Calculated properties

WS2 (space group P63/mmc), -1.2% biaxial strain in the (0001) plane by optB86b-vdW → average volume per atom 17.6 A^3/atom; vs experiment: unstrained WS2 (P63/mmc): volume = 17.68 Å³/atom (diffraction)
ordered SnS1.5Se0.5 (space group P3m1) by HSE06@PBE → calculated electronic band gap 1.25 eV
TiTaSiGe (space group Pmmm), +2% biaxial strain in (001), no Poisson relaxation by TPSS → calculated electronic band gap 0.00 eV
W3TlO9 (space group P6mm), -3.6% biaxial strain in the (10-10) plane, other dimensions held by GGA-PBE (remark: doubtful) → strain energy 62.34 meV atom⁻¹
HfW (space group Cmmm) by GGA-PBE → mean density of states in a window of roughly ±0.2 eV centred on E_F 1.187 states/eV per atom, Fermi-surface average of v_F 4.982 10⁵ m/s, G_Hill 60.26 GPa, Young's modulus E in the Hill approximation 162.8 GPa, Poisson's ratio from the Hill-averaged bulk and shear moduli 0.350, polycrystalline longitudinal sound velocity 4.001 km s⁻¹
AuInTeSe (space group R3m) by r²SCAN → ρ 8.773 g/cc, mean nearest-neighbor separation 2.838 Å, lattice constant a 4.121 Å, c-axis lattice parameter 20.01 Å, In-site bond length averaged over the 6 nearest neighbours 2.951 Å
MgZn4O5 (space group I-4m2), at 2.5 GPa by GGA-PBEsol → effective mass of electrons 0.19 m₀
ordered MoSe1.75Te0.25 (space group Pm) by GFN1-xTB (tight binding) (remark: doubtful: it relaxed to a cell whose proportions differ from the given one's by over 8%) → bulk elastic modulus 48 GPa
HgGeBr5Cl, sheet by GGA-PBEsol (remark: doubtful) → electron affinity 5.32 eV
WZrS4 (space group P-6m2) by PBE+D3(BJ) → ρ 5.770 g/cc, mean nearest-neighbor separation 2.485 Å, lattice constant a 3.332 Å, c-axis lattice parameter 12.07 Å, Zr-site bond length averaged over the 6 nearest neighbours 2.523 Å
HfSnO4 (space group Cmmm), ε_[100] = +2%, uniaxial by GW (G0W0 from PBE) → calculated electronic band gap 3.53 eV
CoPdNiSi6 (space group Imm2), ε_[010] = -0.8%, uniaxial by r²SCAN → lattice constant a 3.839 Å, cell parameter along the b axis 5.540 Å, c-axis lattice parameter 11.53 Å, ρ 5.318 g/cc, mean nearest-neighbor separation 2.325 Å, distance from nickel to the closest atom in its first coordination shell 2.333 Å